When CrAl2N3 (Pmmn) is calculated with MACE-MPA-0 (machine-learned potential) (remark: not the ground state), the formation energy from the elements is -0.9 eV per atom.

When a nanosheet of ordered SnSe0.5Te1.5 is calculated with PET-MAD-S 1.6 (machine-learned potential), the formation energy from the elements is -0.1 eV per atom.

When ordered GeS0.25Se0.25Te0.5 (C2/m, #12) is calculated with PBE, the formation energy from the elements is -0.1 eV per atom.

We ran SevenNet-0 (machine-learned potential) on W2TaN3 (Immm, #71) and found that its formation energy from the elements is -0.4 eV per atom.

We ran optB88-vdW on ordered Hf0.25Zr0.25Ti0.5Si (Pmmm, #47) (remark: doubtful: it includes the strain energy of another functional's geometry) and found that its formation energy from the elements is -0.4 eV per atom.

When HgSnS2 (P4/mmm, #123) is calculated with MACE-MPA-0 (machine-learned potential), the formation energy from the elements is -0.2 eV per atom.

We ran LDA on SnSSe (P3m1, #156) and found that its formation energy from the elements is -0.4 eV per atom.

When InGaScAlSe6 (Cm, #8) is calculated with PBEsol (remark: doubtful: it includes the strain energy of another functional's geometry), the formation energy from the elements is -0.8 eV per atom.

When ordered Mg0.25Hg0.25Zn0.5O (Cm, #8) is calculated with MACE-MPA-0 (machine-learned potential), the formation energy from the elements is -1.5 eV per atom.

When HfPt2Se6 (P-3m1, #164) is calculated with LDA (remark: doubtful: it includes the strain energy of another functional's geometry), the formation energy from the elements is -0.7 eV per atom.

When K3Cl2Br (P-6m2, #187) (ordered P-6m2 structure with 19% unlike-atom pairs) is calculated with PBEsol (remark: doubtful: it includes the strain energy of another functional's geometry), the formation energy from the elements is -1.9 eV per atom.

When HfSnS3Se (P3m1, #156) is calculated with PBE+D3(BJ), the formation energy from the elements is -1.1 eV per atom.

We ran SevenNet-l3i5 (machine-learned potential) on NiAu2AgSn4 (P2/m) and found that its formation energy from the elements is -0.2 eV per atom.

We ran PBE on Ni2CuSn (Fm-3m, #225) and found that its formation energy from the elements is -0.1 eV per atom.

When Mo2TiS6 (C2/m, #12) is calculated with PET-OMat-S (machine-learned potential) (remark: doubtful: it includes the strain energy of another functional's geometry), the formation energy from the elements is -0.9 eV per atom.

We ran PBE+D3(BJ) on As2P5Cl3 (Cm, #8) and found that its formation energy from the elements is -0.1 eV per atom.

When Lu2GaAlO6 (R3) is calculated with r2SCAN (remark: doubtful: it includes the strain energy of another functional's geometry), the formation energy from the elements is -3.1 eV per atom.

When MoSTe (R3m, #160) is calculated with optB88-vdW, the formation energy from the elements is -0.4 eV per atom.

When Bi2RuFeO6 (R3, #146) is calculated with PBE (remark: doubtful: it includes the strain energy of another functional's geometry), the formation energy from the elements is -1.0 eV per atom.

We ran LDA on In3GaAl2P6 (P3m1, #156) and found that its formation energy from the elements is -0.4 eV per atom.

When In2GaP3 (P3m1) is calculated with PBEsol (remark: doubtful: it includes the strain energy of another functional's geometry), the formation energy from the elements is -0.2 eV per atom.

We ran PBEsol on ordered Ba2AsCl0.2Br0.8 (R-3m, #166) and found that its formation energy from the elements is -1.7 eV per atom.

We ran LDA on Y2Al3N5 (Immm) (remark: doubtful: it includes the strain energy of another functional's geometry) and found that its formation energy from the elements is -1.5 eV per atom.

We ran PW91 on 21R-SiC and found that its formation energy from the elements is -0.3 eV per atom. In experiments on SiC (phase not stated), the formation enthalpy is -65.3 kJ/mol (298 K).

When YNbSi2 (Pmc2_1, #26) is calculated with PBEsol (remark: doubtful: it includes the strain energy of another functional's geometry), the formation energy from the elements is -0.7 eV per atom.

When Mg3Cu5 (C222, #21) is calculated with SCAN (remark: doubtful: it includes the strain energy of another functional's geometry), the formation energy from the elements is -0.1 eV per atom.

When Hg6SSe2Te3 (P3m1) is calculated with PET-OMat-S (machine-learned potential), the formation energy from the elements is -0.1 eV per atom.

When ordered Ba0.5Ca0.5Hf0.5Ti0.5O3 (F-43m, #216) is calculated with RPBE, the formation energy from the elements is -3.0 eV per atom.

When Ga3N2As (P6_3mc, #186) is calculated with SevenNet-l3i5 (machine-learned potential), the formation energy from the elements is -0.1 eV per atom.

We ran PBE on L12 FePt3 (Pm-3m, #221) (remark: not the ground state) and found that its formation energy from the elements is -0.2 eV per atom. Experiment gives it a formation enthalpy of -82.6 kJ/mol (give or take 0.024).

When Ti2NbVSi4 (Pmmm) is calculated with PET-MAD-S 1.6 (machine-learned potential), the formation energy from the elements is -0.4 eV per atom.

We ran WC on SnCdTeSe (C2) (remark: doubtful: it includes the strain energy of another functional's geometry) and found that its formation energy from the elements is -0.3 eV per atom.